Calculated properties

With DFT (r2SCAN), we obtain for TaNi6Al (space group P4/mmm) a D_calc of 10.14 g/cc, a cohesion energy of 5.34 eV atom⁻¹ and a density of states at the Fermi level of 0.137 per eV per atom.

With hybrid DFT (HSE06), we obtain for LiPO3 (space group I-42d) a computed smallest direct band-gap energy E_g,dir of 7.98 eV, a D_calc of 2.48 g/cc and a ΔE vs. competing phases of 37 meV per atom. As measured, LiPO3 (phase not stated) has a density of 2.55 g/cm³ (powder, 293 K).

With DFT (r2SCAN), we obtain for Co3Pd (space group P63/mmc) a D_calc of 9.88 g/cc, a cohesion energy of 4.56 eV atom⁻¹ and a density of states at the Fermi level of 0.447 per eV per atom.

With DFT (PBE), we obtain for vanadium monoboride (VB) (space group Pnma) a D_calc of 5.63 g/cc, a ΔE vs. competing phases of 8 meV per atom, a cohesion energy of 6.67 eV atom⁻¹ and a density of states at the Fermi level of 0.26 per eV per atom. When VB (Cmcm) is measured, the density is 5.6 g/cm³ (specific gravity).

Calculations on ThPtAsN (space group P4/nmm) with DFT (r2SCAN) yield a smallest unscreened plasma frequency for any polarisation direction of 0.94 eV, a ħω_p (largest principal component) of 4.84 eV, an rms group velocity of electrons at the Fermi energy of 5.48 10⁵ m/s, a bulk resistivity times mean free path, ρ_0λ of 17.2 10⁻¹⁶ Ω m², a best-axis ρλ product of 11.7 10⁻¹⁶ Ω m² and a product of bulk resistivity and mean free path along the least favourable axis of 274.2 10⁻¹⁶ Ω m².

With DFT (PBE), we obtain for TmNi4Be4 (space group I4/mmm) a D_calc of 7.19 g/cc, a ΔE vs. competing phases of 60 meV per atom and a density of states at the Fermi level of 0.44 per eV per atom.

Calculations on Tl2FeAlO4 (space group I-4) with r2SCAN+U yield a maximum local magnetic moment of 3.80 Bohr magnetons, a μ_0M_s of 0.00 T and a magnetic energy difference ΔE = E_other − E_FM (lowest-energy other order) of -4 meV per magnetic atom.

With DFT (r2SCAN), we obtain for WC-type molybdenum mononitride (space group P-6m2) a G-modulus of 180.1 GPa and a modulus of elasticity of 465 GPa. Experiment gives MoN (P63mc) a shear modulus of 190 GPa (ultrasonic sound velocities).

Calculations on NiInF6 (space group P312) (element: Li) with the filling of voids (a learned potential's choice of filling) yield an inserted Li per f.u. of 1.

With HSE06 with spin-orbit coupling, we obtain for Cs3AuC4 (space group R-3m) a computed energy gap of 3.77 eV.

With PBEsol, at 300 K with vibrations, we obtain for RhCd (space group Pm-3m) a PBEsol volume at 300 K including vibrational effects of 16.12 Å³/atom.

With HSEsol, we obtain for SbCl5 (space group P63/mmc) a computed smallest direct band-gap energy E_g,dir of 3.28 eV, a computed energy gap including spin-orbit interaction of 3.26 eV, a D_calc of 2.37 g/cc and a ΔE vs. competing phases of 11 meV per atom.